[DFT-PBEsol] rhombohedral AlInO3 (R3m, rhombohedral): formation energy = -2.35 eV/atom
[PET-OMat-S (machine-learned potential)] Rb2CP2 (C2/m) (remark: without LO-TO splitting): highest zone-center phonon frequency = 1275 cm-1
[DFT-r2SCAN] tetragonal Au3SbSe4 (I-42m, tetragonal): density of states within about 0.4 eV of the Fermi level = 0.408 states/eV per atom, highest zone-centre vibration of the computed cell = 182.3 cm⁻¹
[DFT-r2SCAN] wurtzite ZnS (P63mc, hexagonal): volume = 19.6 Å³/atom; vs experimental value: volume = 19.81 Å³/atom (diffraction)
[rVV10] W2SnS3Se3 (Cm), -0.8% biaxial strain in the (001) plane: volume = 21.8 Å³/atom
[rev-vdW-DF2] orthorhombic In3CsBr4 (Cmmm, orthorhombic): formation energy = -1.15 eV/atom
[DD-r²SCANH+SOC] trigonal AlHgRbF6 (P312, trigonal): calculated band gap = 8.82 eV
[LDA+SOC] L12 Pt3Al: density of states within about 0.2 eV of the Fermi level = 0.652 states/eV per atom, mean Fermi velocity = 3.522 10⁵ m/s